Simulation summary

According to DFT (r2SCAN), CsCl-type CsI [Pm-3m] has an electronic dielectric constant of 3.09. In experiments on it, the electronic permittivity is 3 (CsCl type, infrared reflectivity oscillator fit).
At the BLYP level, orthorhombic yttrium orthoferrite [Pnma, No. 62] shows an electronic dielectric constant of 11.8.
At the DFT-LDA level, samarium aluminate [Pnma, No. 62] shows an electronic dielectric constant of 4.42.
According to DFT (PBE), CaSnSiO5 [C2/c] has an electronic dielectric constant of 3.47.
At the DFT-LDA level, layered perovskite strontium pyroniobate [Cmc2_1, No. 36] shows an electronic dielectric constant of 4.88.
At the PBE+D3 level, Mn4Nb2O9 [P-3c1, No. 165] (remark: D3 may have made this false) shows an electronic dielectric constant of 7.60.
According to DFT (r2SCAN), barium azide [P2_1/m, No. 11] (crystal structure from r2SCAN with D4 dispersion) has an electronic dielectric constant of 2.95.
At the r²SCAN+rVV10 with independent particles and G0W0's gap level, beta-gallium(II) sulfide [P6_3/mmc, No. 194] (using the r2SCAN-rVV10 relaxed structure) shows an electronic dielectric constant of 5.89. As measured, it has an electronic permittivity of 6.7 (hexagonal, in the basal plane).
According to DFT (PBEsol), delafossite copper aluminum oxide [R-3m, No. 166] has an electronic dielectric constant of 5.74. Experiment gives CuAlO2 (R-3m) an electronic permittivity of 3.6 (single crystal, along c, refractive index from interference fringes).
According to revPBE, sodium molybdate [Fd-3m, No. 227] has an electronic dielectric constant of 2.77.
According to revPBE, santarosaite (copper metaborate) has an electronic dielectric constant of 4.99.
At the DFT-LDA level, B1 magnesium sulfide shows an electronic dielectric constant of 5.59. Measurements on it find an electronic permittivity of 5.11 (rock-salt).
According to r²SCAN with independent particles and G0W0's gap, ReO3-type scandium fluoride (r2SCAN-optimized structure) has an electronic dielectric constant of 1.85.
At the B3LYP level, cubic spinel zinc gallate shows an electronic dielectric constant of 3.70. In experiments on it, the electronic permittivity is 3.78 (single crystal, infrared ellipsometry).
According to revPBE, MgTe2O5 [Pbcn, No. 60] has an electronic dielectric constant of 4.26.
At the HSE06+D3 level, chalcopyrite cadmium germanium phosphide shows an electronic dielectric constant of 9.67. Experiment gives it an electronic permittivity of 9.85 (chalcopyrite).
According to PBE+D3, kotoite-type nickel orthoborate (remark: D3 may have made this false) has an electronic dielectric constant of 6.42.
According to HSE06+D3, thallium titanyl phosphate [Pna2_1, No. 33] (remark: D3 may have made this false) has an electronic dielectric constant of 3.88.
According to BLYP, dysprosium gallium garnet (Dy3Ga5O12) has an electronic dielectric constant of 4.14.
According to revPBE+D3, Ca4GdO(BO3)3 [Cm] has an electronic dielectric constant of 3.23.
At the DFT (r2SCAN) level, hexagonal yttrium indium oxide [P6_3cm, No. 185] (using the r2SCAN-rVV10 relaxed structure) shows an electronic dielectric constant of 4.05.
According to BLYP, akermanite dicalcium magnesium disilicate has an electronic dielectric constant of 2.83.
At the hybrid DFT (HSE06) level, orthorhombic germanium selenide (using the r2SCAN-rVV10 relaxed structure) (remark: on the structure from r²SCAN+rVV10) shows an electronic dielectric constant of 12.3.
At the r²SCAN0 level, TlCl [Pm-3m] shows an electronic dielectric constant of 4.57. In experiments on it, the electronic permittivity is 5.1 (square of refractive index).
According to DFT (r2SCAN), rutile titanium dioxide [P4_2/mnm, No. 136] has an electronic dielectric constant of 6.98. Measurements on it find an electronic permittivity of 7.3 (rutile, square of refractive index).
At the r²SCAN0 level, rock-salt rubidium chloride shows an electronic dielectric constant of 2.19. Experiment gives RbCl (Fm-3m) an electronic permittivity of 2.19 (rock-salt, square of optical refractive index).
According to DFT-LDA, monoclinic aluminum molybdate has an electronic dielectric constant of 3.30.
According to PBEsol+U, T′-phase neodymium cuprate (remark: on the crystal relaxed again in that, with a U of 7 eV on Cu) has an electronic dielectric constant of 6.93.
According to r²SCAN with independent particles and G0W0's gap, diamond (carbon) (r2SCAN-optimized structure) has an electronic dielectric constant of 5.11. In experiments on it, the electronic permittivity is 5.7 (diamond, square of refractive index).
At the hybrid DFT (HSE06) level, Ca2AlNbO6 [P2_1/c, No. 14] shows an electronic dielectric constant of 3.99.
At the RPBE level, cubic scandium oxide [Ia-3, No. 206] shows an electronic dielectric constant of 4.57. When it is measured, the electronic permittivity is 4 (square of refractive index).
According to DFT-LDA, CaTa4O11 [P6_322, No. 182] has an electronic dielectric constant of 5.18.